Computed values

When orthorhombic NaCdInI2Br2 in Pnma, #62 is calculated with r2SCAN, the bulk modulus B is 16 GPa.
We ran r²SCAN+rVV10 on triclinic Na2Si4O9 in P-1, #2 and found that its bulk modulus B is 32 GPa.
We ran r2SCAN on the tetragonal Ti2RuIr2Ge2 (1 0 3) surface in I-42d, #122 (remark: may be polar) and found that its surface energy is 2.26 J/m2.
We ran r2SCAN on orthorhombic CeNbC2 in Pnma, #62 and found that its cell volume per atom is 14.4 Å³/atom.
When the orthorhombic Y2Ni4Ga3 (1 0 1) surface in Cmce, #64 (spin-unpolarized) is calculated with r2SCAN, the workfunction is 4.07 eV.
We ran r2SCAN on orthorhombic Li2Mg2Nb5Ir5Zn4Ga2 in Imm2, #44 and found that its magnetization M is 0.00 Bohr magnetons per atom.
When monoclinic GeAs2O7 in P21/c, #14 is calculated with r²SCAN+rVV10, the rigidity modulus is 40 GPa and the modulus of elasticity in tension is 97 GPa.
We ran r2SCAN on rhombohedral AgPaO3 in R-3c, #167 and found that its rigidity modulus is 44 GPa and its modulus of elasticity in tension is 121 GPa.
When the orthorhombic CrNbO4 (0 0 1) surface in Pbcn, #60 is calculated with r2SCAN, the surface energy is 1.20 J/m2.
When tetragonal Hf2TlH in P4/nmm, #129 is calculated with r2SCAN, the density ρ is 12.82 g cm⁻³, the energy above the lowest-energy combination of other phases is 83 meV per atom, the atomisation energy per atom is 4.44 eV per atom and the DOS at the Fermi level is 0.45 per eV per atom.
We ran r2SCAN on the tetragonal Mn2FePt5 (1 0 0) surface in P4/mmm, #123 and found that its surface energy is 2.12 J/m2.
When K2HfO3 in Pnma is calculated with r2SCAN, the E_form is -2.74 eV per atom.
When orthorhombic Hf2Sn3O10 in Pmn21, #31 is calculated with HSE06, the E_form is -2.45 eV per atom.
When tetragonal PbIn4Te3 in I4/mcm, #140 is calculated with r²SCAN+rVV10, the density ρ is 7.09 g cm⁻³, the energy above the lowest-energy combination of other phases is 70 meV per atom, the atomisation energy per atom is 2.90 eV per atom and the DOS at the Fermi level is 0.06 per eV per atom.
We ran r²SCAN+rVV10 on orthorhombic Hg4Zn3BeSe8 in P2221, #17 and found that its cell volume per atom is 24.6 Å³/atom.
When orthorhombic ordered Ba2.5Sr0.5Fe2O6 in Cmmm, #65 is calculated with r²SCAN+U, the bulk modulus B is 107 GPa.
When tetragonal ordered In0.5Al0.5P in I-42d, #122 is calculated with r²SCAN+rVV10, the E_form is -0.54 eV per atom.
We ran r2SCAN on the (201) surface of Mo2GaB2 in P4/mbm (slab: large) and found that its DFT-r2SCAN adsorption energy of atomic carbon is 2.06 eV, its DFT-r2SCAN adsorption energy of atomic oxygen is -1.27 eV and its r²SCAN adsorption energy difference ΔE_C* − ΔE_O* is 3.33 eV.
We ran r2SCAN on monoclinic Co3Ir5 in C2/c, #15 and found that its E_form is 0.04 eV per atom.
We ran r2SCAN on orthorhombic Ti6AlSnO in Pmn21, #31 and found that its density ρ is 5.32 g cm⁻³, its energy above the lowest-energy combination of other phases is 1 meV per atom, its atomisation energy per atom is 5.13 eV per atom and its DOS at the Fermi level is 0.69 per eV per atom.
We ran r2SCAN on tetragonal Heusler Rh2CoSb and found that its largest site-resolved magnetic moment is 1.98 Bohr magnetons, its saturation magnetisation μ_0M_s is 0.44 T, its unsigned degree of spin polarisation at E_F is 5 % and its energy of the lowest non-ferromagnetic order relative to the ferromagnetic state is 110 meV per magnetic atom. As measured, Rh2CoSb (I4/mmm) has an ordered moment of 1.95 μB (single crystal, for Co, 25 K, XMCD sum rules) and a saturation moment per atom of 0.65 μB (tetragonal D0_22 Heusler, single crystal, 2 K, magnetometry).
We ran r²SCAN+rVV10 on cubic ThOS in P213, #198 and found that its density ρ is 7.70 g cm⁻³, its energy above the lowest-energy combination of other phases is 107 meV per atom and its atomisation energy per atom is 7.39 eV per atom. Experiment gives ThOS (tetragonal, P4/nmm) a density of 8.78 g/cm³.
We ran r2SCAN on HfZrNi2Ge2 in P-4m2 and found that its rigidity modulus is 90 GPa and its modulus of elasticity in tension is 226 GPa.
When triclinic KSb4I12Br7Cl24 in P1, #1 is calculated with rev-vdW-DF2, the E_form is -0.52 eV per atom.